Computed values

DFT (r2SCAN) predicts that ScH₃ (scandium(III) hydride) (#225) has a shear modulus G of 44 GPa and a Young's modulus of elasticity of 118 GPa.
DFT (r2SCAN) gives InGa₃O₈H₄ (#6) a mass density of 5.40 g/cc, an E_hull (compound itself excluded from the hull) of 21 meV/atom and a cohesive energy of 4.33 eV atom⁻¹.
hybrid DFT (HSE06) predicts that Ga₃Hg₂Cu₃Ge₄Te₁₆ (#81) has an E_form of -0.24 eV atom⁻¹.
vdW-DF-cx gives Sn2WS2 (P-6m2) an E_form of -0.46 eV atom⁻¹.
DFT (r2SCAN) predicts that NiBe₂O₃ (#131) has a calculated smallest valence-to-conduction band separation at the same k-point of 0.58 eV.
DFT (r2SCAN) gives the (110) facet of Sn₂ZrO₆ (#65) a surface formation energy of 1.51 J m⁻².
DFT (r2SCAN) gives Pd₈Y₃Sb₄ (#225) an incompressibility of 124 GPa.
r²SCAN+rVV10 gives As₂TeS₂ (#14) a mass density of 4.38 g/cc and a cohesive energy of 3.08 eV atom⁻¹.
r²SCAN+rVV10 gives Ta5Sb3As (Cm) a magnetization M of 0.00 Bohr magnetons per atom.
r²SCAN+rVV10, from the optical spectrum gives cubic perovskite barium bismuth oxide a Drude plasma frequency of 4.09 eV.
RPBE against the same mixture relaxed again gives Lu₂LiKO₄ (#160) (compare: mixture) an energy above the competing-phase mixture (RPBE) of 31 meV/atom.
DFT (PBEsol) predicts that the (100) facet of Zn₂TiLi (#225) has a surface formation energy of 1.70 J m⁻².
hybrid DFT (HSE06) predicts that PbTe2 (Pa-3) (temperature: 300) has a lattice thermal conductivity along the most conductive direction at 300 K from the Boltzmann transport equation with HSE06 of 0.46 W/(m K), a directionally averaged lattice thermal conductivity κ_L of the isotopically pure crystal at 300 K from the HSE06 phonon BTE of 0.46 W/(m K), a four-phonon scattering rate normalized to the total rate for heat-carrying phonons at 300 K (BTE at the HSE06 level) of 14.2 %, a phonon mean-free-path at a normalised accumulated thermal conductivity of 0.5 at 300 K (Peierls–Boltzmann equation, HSE06) of 2.7 nm, an a-axis lattice thermal conductivity at 300 K (BTE, HSE06) of 0.46 W/(m K) and a b-axis lattice thermal conductivity at 300 K (HSE06, phonon BTE) of 0.46 W/(m K).
r²SCAN+U gives Mg17CoO18 (P-3m1) (remark: the magnetic order is undecided) a maximum local magnetic moment of 2.62 μB, a saturation magnetic polarisation J_s of 0.10 T and an E(lowest non-FM order) − E(FM) of 0.0 meV per magnetic atom.
r²SCAN+rVV10 gives Sn₄O₃S (#146) an E_form of -1.06 eV atom⁻¹.
DFT (r2SCAN) gives the (211) facet of Pd₂MnSc (#123) a surface formation energy of 1.51 J m⁻².
DFT (r2SCAN) predicts that TiV3Ge2Si6 (C222) has a magnetization M of 0.00 Bohr magnetons per atom.
DFT (r2SCAN) gives Ni₄ThDy (#47) an incompressibility of 118 GPa.
In the lab, BN (F-43m) shows a volume of 5.91 Å³/atom (diffraction). HSEsol gives BN (P-6m2) a volume of 9.4 Å³/atom.
DFT (r2SCAN) gives Al4Zr3O12 (P4/nbm) an E_form of -3.44 eV atom⁻¹.
DFT (r2SCAN) gives W₈MgLa₄O₂₇ (#165) an incompressibility of 206 GPa.
As measured, ScB2 (P6/mmm) has a density of 3.67 g/cm³ (hexagonal, theoretical density). DFT (r2SCAN) predicts that AlB2-type scandium diboride has a mass density of 3.67 g/cc, an E_hull (compound itself excluded from the hull) of -465 meV/atom, a cohesive energy of 6.36 eV atom⁻¹ and a density of states at the Fermi energy of 0.28 per eV per atom.
DFT (r2SCAN) predicts that Ir5Al3 (P4/mmm) has an E_form of -0.62 eV atom⁻¹.
DFT (PBEsol) predicts that CdPt₅Ra₄ (#12) has a volume of 26.5 Å³/atom.